DFT results

formula, space group, method, remark, result, measured
BaNi2(AsO4)2, R-3, r2SCAN+U, -, largest site-resolved magnetic moment 1.71 μB; magnetization 0.00 T; energetic preference for ferromagnetism over the lowest-lying alternative ordering -4 meV per magnetic atom, "ordered moment 2 μB (for Ni, 4.2 K, neutron diffraction)"
Cs5(O2)2(OH)3·H2O, P1, DFT-r2SCAN, the magnetic order is undecided, largest site-resolved magnetic moment 0.33 μB; magnetization 0.07 T, -